Task: estimate the PBE0@PBE result for BiSBr (Pnma) (on the lattice of BiSCl).
Answer: calculated smallest direct gap 3.375 eV
In the lab, BiSBr (Pnma) shows a smallest direct gap of 2.03 eV (film, photothermal deflection spectroscopy).

Task: estimate the PBEsol result for orthorhombic SnSi₂O₆ (C222) (+1.6% (001) biaxial strain, out-of-plane dimension fixed).
Answer: calculated smallest direct gap 3.179 eV

Q: What does PBE0@PBE give for hexagonal In₂SeS (P6̄m2) ((0001)-plane biaxial strain: -2%)?
A: The calculated smallest direct gap is 2.342 eV.

Q: What does PBE+D3(BJ) give for 1T-HfS2 (P-3m1) (+1% biaxial strain in the (0001) plane)?
A: The calculated smallest direct gap is 1.764 eV.

Task: estimate the PBEsol+D3(BJ) result for Be3CdS2Te2 (R3m) (on the lattice of Be3ZnS2Te2).
Answer: calculated smallest direct gap 1.574 eV

Q: What does LDA give for orthorhombic AlTaO₄ (aluminum orthotantalate) (Cmmm) (shear strain of +5.4% between the [100] and [001] directions)?
A: The calculated smallest direct gap is 1.729 eV.

Q: What does GW (G0W0 from PBEsol) give for rock-salt SrS (Fm-3m) (+3% uniaxial strain along [001])?
A: The calculated smallest direct gap is 4.487 eV.
Experimentally, unstrained SrS (NaCl type, Fm-3m) has a smallest direct gap of 4.83 eV (single crystal, 2 K, direct gap at X point).

Q: What does PBE0@PBE give for a two-dimensional (2D) nanosheet of AuBr (aurous bromide) (strained +2% along both in-plane axes)?
A: The calculated smallest direct gap is 3.923 eV.

Task: estimate the PBE result for monoclinic PbMgGe₂N₄ (Cm).
Answer: calculated smallest direct gap 1.405 eV

Q: What does HSEsol give for trigonal Ga₄Se₃S (P3m1) ((0001)-plane biaxial strain: +1%)?
A: The calculated smallest direct gap is 1.432 eV.

Q: What does HSE06@PBE give for rhombohedral NbTaLi₂O₆ (R3̄) (uniaxial strain ∥ [0001]: +1.5%, transverse dimensions constant)?
A: The calculated smallest direct gap is 4.799 eV.

Task: estimate the r2SCAN result for alpha-plumbous fluoride (Pnma).
Answer: calculated smallest direct gap 5.013 eV
As measured, PbF2 (Fm-3m) has a band gap of 5.84 eV (298 K, reflectance).

Q: What does HSE06@PBE give for SnSiGe2O8 (P-1) (-0.5% biaxial strain in the (001) plane)?
A: The calculated smallest direct gap is 3.852 eV.

Q: What does PBE+D3 give for rutile zinc(II) fluoride (uniaxial strain ∥ [001]: -3%)?
A: The calculated smallest direct gap is 3.540 eV.
As measured, unstrained ZnF2 (P42/mnm) has a band gap of 7.0 eV.

Task: estimate the GW (G0W0 from PBE) result for hexagonal lanthanum sesquioxide (shear strain of +4.5% between the [11̄00] and [112̄0] directions).
Answer: calculated smallest direct gap 5.514 eV
Measurements on La2O3 (C-form, Ia-3) find an optical gap of 5.6 eV (film, onset of strong absorption, UV absorption edge).

Task: estimate the RPBE result for a two-dimensional (2D) nanosheet of MoS₂ (moly disulfide) (uniaxial Δa/a0 = +3%, with a the shortest lattice vector).
Answer: calculated smallest direct gap 1.490 eV